Compound  Symmetry  System  Theory  Remark  Valence band maximum below the vacuum level [eV]  observed
monoclinic Sn3Ge5S4Se4  Pm, no. 6  atomically thin sheet, 1 layer thick  PBE0@PBE  doubtful  5.36  -
Zr3S4Se2  C2/m  sheet, 2 layers  PBE0@PBE  -  6.74  -
Ge4S2SeTe  Cm  (010) surface, 9.9 Å film  DFT (PBEsol)  -  4.79  -
Sb2Se3  -  atomically thin sheet  hybrid DFT (HSE06)  -  5.47  -
antifluorite Mg2Sn  Fm-3m  (111) surface, 11.8 Å film  DFT (PBE)  -  3.39  -
Ga2AlSb3  Imm2  (100) surface, 4.3 Å film  TPSS  -  4.94  -
rocksalt NaBr  -  (110) slab, thickness t = 12.6 Å  DFT (PBEsol)  -  5.98  -
trigonal indium gallium aluminum arsenide InGaAlAs3  P3m1, no. 156  (11-20) slab, thickness t = 10.4 Å  DFT (LDA)  -  5.23  -
BiSbTe3  -  atomically thin sheet  rSCAN  doubtful  5.33  -
Pt2Pd2Se4Te3S  -  atomically thin sheet  MS2  doubtful  5.36  -
orthorhombic ordered GeS0.5Se0.5  Pmc21, no. 26  atomically thin sheet, 1 layer thick  DFT (LDA)  -  5.09  GeS0.5Se0.5 (alloy, Pnma): ionisation energy = 5.6 eV (XPS)
Pt3TeSe5  -  atomically thin sheet  hybrid DFT (HSE06)  doubtful  5.72  -
trigonal GaAlNP  P3m1, no. 156  (11-20) slab, thickness t = 5.3 Å  DFT (LDA)  -  5.65  -
tetragonal tin selenide SnSe2  I-42d, no. 122  (110) slab, thickness t = 13.4 Å  PW91  -  6.16  -
monoclinic hafnium titanium sulfide Hf2TiS6  C2/m, no. 12  atomically thin sheet, 2L  rSCAN  -  6.54  -
monoclinic zirconium tin sulfide ZrSnS4  P2/m, no. 10  atomically thin sheet, 1 layer thick  optB88-vdW  -  6.57  -
orthorhombic barium zinc fluoride BaZnF4  Cmc21, no. 36  (110) slab, thickness t = 4.0 Å  PBE0@PBE  -  9.26  -
tetragonal sodium gallium selenide NaGaSe2  I4/mcm, no. 140  (101) slab, thickness t = 7.4 Å  PBE+D3(BJ)  -  5.42  -
rhombohedral ordered Sn0.5Ge0.25Si0.25  R3m, no. 160  (11-20) slab, slab thickness 8.6 Å, H-passivated  DFT (r2SCAN)  -  4.71  -
akimotoite (MgSiO3)  R-3, no. 148  (11-20) slab, thickness t = 9.4 Å  optB88-vdW  -  7.16  -
In4TeS3  -  sheet  HSE06@PBE  doubtful  6.01  -
trigonal In3Al3SbP2As3  P31m, no. 157  (10-10) slab, thickness t = 6.2 Å  DFT (PBEsol)  -  5.30  -
sphalerite-type CdSe  -  (110) slab, thickness t = 8.6 Å  HSE06@PBE  -  6.25  CdSe (phase not stated): ionisation energy = 6.62 eV (single crystal, (110) face, 1x1 surface)
orthorhombic hafnium oxide HfO2  Pca21, no. 29  (010) slab, thickness t = 5.0 Å  DFT (PBE)  -  7.18  -
thortveitite (Sc2Si2O7)  C2/m, no. 12  (110) slab, thickness t = 10.2 Å  DFT (PBE)  -  7.32  -
rhombohedral InGaPAs  R3m, no. 160  (11-20) slab, thickness t = 8.3 Å  SCAN  -  5.30  -
rhombohedral ZnSnCTe  R3m, no. 160  (11-20) slab, thickness t = 3.8 Å  DFT (LDA)  -  5.31  -
Ge  -  (110) slab, slab thickness 6.1 Å, H-passivated  AM05  -  4.50  -
gallium phosphide GaP  -  (110) slab, thickness t = 3.8 Å  HSE06@PBE  -  6.03  ionisation energy = 5.98 eV (single crystal, (110) face, 1x1 surface)
monoclinic ordered GaTe0.25Se0.75  Cm, no. 8  atomically thin sheet, 2L  PBE+D3(BJ)  -  5.19  -
NaCl-type CsBr  -  (001) slab, thickness t = 14.4 Å  revPBE+D3(BJ)  -  5.54  CsBr (Pm-3m): ionisation energy = 7.29 eV (photoelectric threshold)
orthorhombic GeSi5  Imm2, no. 44  (010) slab, slab thickness 5.8 Å, H-passivated  DFT (PBE)  -  4.66  -